Q: What does LDA give for Li2AgAl [Fm-3m] (on the lattice of Li2AgSn)?
A: The density of states within about 0.2 eV of the Fermi energy is 0.320 states/eV per atom and the mean Fermi velocity ⟨v_F⟩ is 10.16 10⁵ m/s.

Q: What does GGA-PBE give for hafnium titanium oxide (HfTi3O8) [P2]?
A: The atomic volume is 11.0 Å³ per atom.

Task: estimate the LDA result for lead zirconium titanium oxide (Pb2ZrTiO6) [P4/mmm].
Answer: hole conductivity effective mass (directional harmonic mean) 0.416 m₀

Task: estimate the LDA result for Pb2SeS [P4mm] (remark: doubtful: it includes the strain energy of another functional's geometry).
Answer: E_form -0.53 eV atom⁻¹

Task: estimate the GGA-PBEsol result for lanthanum nickel germanide (LaNi2Ge2) [I4/mmm].
Answer: unit-cell edge length a 4.154 Å, lattice parameter c 9.785 Å, mass density 7.900 g/cm3, mean nearest-neighbour distance 2.533 Å, shortest Ni nearest-neighbour distance 2.364 Å and longest Ni bond length in the first coordination shell 2.364 Å
As measured, it has a = 4.187, c = 9.918 Å (CeAl2Ga2 type).

Q: What does GGA-PBE give for NbMo3 intermetallic [Cmmm]?
A: The minimum optical phonon frequency ω_min at the Γ point (imaginary modes negative) is 105.8 1/cm.

Q: What does LAK give for strontium aluminum germanide (SrAl2Ge2) [P-3m1] (on the lattice of CaAl2Ge2)?
A: The density of states within about 0.2 eV of the Fermi energy is 0.054 states/eV per atom.

Q: What does PET-OMAD-S+D3(BJ) (machine-learned potential) give for wurtzite InN?
A: The atomic volume is 15.2 Å³ per atom.
Measurements on it find a volume of 15.39 Å³/atom (diffraction).

Q: What does r²SCAN give for hexagonal BaI2?
A: The calculated energy band gap is 3.49 eV.

Q: What does GGA-PBEsol give for AgCs2SbCl6 double perovskite [Fm-3m] (+1.8% shear strain between [110] and [001]) (remark: doubtful)?
A: The hole conductivity effective mass (directional harmonic mean) is 0.365 m₀.

Task: estimate the SevenNet-0 (machine-learned potential) result for β-Si3N4 [P63/m] (started as P63/m).
Answer: E_form -1.15 eV atom⁻¹
When it is measured, the formation enthalpy is -1.226 eV/atom (powder, 298.15 K, fluorine combustion calorimetry).

Task: estimate the GGA-PBEsol result for copper cadmium sulfide (CuCdS2) [P-4m2].
Answer: density of states within about 0.2 eV of the Fermi energy 0.791 states/eV per atom and mean Fermi velocity ⟨v_F⟩ 2.953 10⁵ m/s

Task: estimate the GGA-PBE result for SrAg2ZrTe4 [Cmm2].
Answer: conduction-band effective mass 0.53 m₀

Q: What does SevenNet-0 (machine-learned potential) give for Pt3Al7 intermetallic [Im-3m] (remark: without LO-TO splitting)?
A: The ω_max(Γ) is 366 1/cm.

Task: estimate the optB86b-vdW result for lead zirconium tin oxide (Pb2ZrSnO6) [P4/mmm] (remark: doubtful: it includes the strain energy of another functional's geometry).
Answer: E_form -2.17 eV atom⁻¹

Q: What does EAM (force field) give for Au3Cu4 intermetallic [Imm2] (remark: doubtful: it relaxed to a cell whose proportions differ from the given one's by over 8%)?
A: The atomic volume is 13.7 Å³ per atom.

Task: estimate the GGA-PBEsol result for Ag6InSn intermetallic [P4/mmm] (-4.5% biaxial strain in the (001) plane).
Answer: density of states within about 0.2 eV of the Fermi energy 0.290 states/eV per atom and mean in-plane stress σ_∥ (positive = tensile) -6.830 GPa

Q: What does MACE-MPA-0 (machine-learned potential) give for MnFePtCo9 intermetallic [P3m1] (remark: without LO-TO splitting)?
A: The ω_max(Γ) is 232 1/cm.

Task: estimate the GGA-PBE result for GeCSi2O8 [P3] (at 5 GPa).
Answer: atomic volume 13.1 Å³ per atom

Task: estimate the SevenNet-0+D3(BJ) (machine-learned potential) result for Ga2Tl2Se3Te [P3m1].
Answer: G_H 7.42 GPa, polycrystalline Young's modulus (Hill) 20.33 GPa, single-crystal elastic constant C11 52.00 GPa, single-crystal elastic constant C12 24.49 GPa, single-crystal elastic constant C13 15.28 GPa and single-crystal elastic constant C33 31.12 GPa

Q: What does MACE-MPA-0+D3(BJ) (machine-learned potential) give for Hf4S7Se [P3m1] (remark: without LO-TO splitting)?
A: The ω_max(Γ) is 329 1/cm.

Q: What does GGA-PBEsol give for MoVNb2Ta2N6 [P-6]?
A: The atomic volume is 10.8 Å³ per atom.

Q: What does PBE+D3(BJ) give for Mo2SSe2Te [P3m1] (+1.6% biaxial strain in the (0001) plane)?
A: The minimum optical phonon frequency ω_min at the Γ point (imaginary modes negative) is 31.48 1/cm.

Q: What does r²SCAN give for Li6CSe [P-6m2] (at 6 GPa)?
A: The atomic volume is 11.8 Å³ per atom.